Calculated properties

| formula | space group | case | method | atomic volume [Å3/atom] | experiment |
|---|---|---|---|---|---|
| TiTa4 | R-3m, rhombohedral | (0001) in-plane biaxial strain of -2.4% | EAM (force field) | 17.5 | - |
| ZnGeO3 | Amm2, orthorhombic | uniaxial [010] strain of +1.6% | r2SCAN+D3(BJ)-ATM | 14.1 | - |
| LaPt4Zn2 | I4/mmm, tetragonal | - | PET-OMat-S (machine-learned potential) | 17.8 | - |
| Ca2NI | P63/mmc, hexagonal | (10-10) in-plane biaxial strain of +3% | DFT (PBEsol) | 23.0 | - |
| MgSiO3 | R32 | at 6 GPa | r2SCAN meta-GGA | 8.4 | MgSiO3 (Pbca) at ambient pressure: volume 10.42 Å³/atom (diffraction) |
| MgGeSb2O8 | C2/m, monoclinic | - | optB88-vdW | 12.7 | - |
| CaCo2O6 | P-31m, trigonal | uniaxial [11-20] strain of +2.25% | PET-OMat-S (machine-learned potential) | 11.6 | - |
| Al3PAs2 | Imm2, orthorhombic | (001) in-plane biaxial strain of -3% | r2SCAN meta-GGA | 21.3 | - |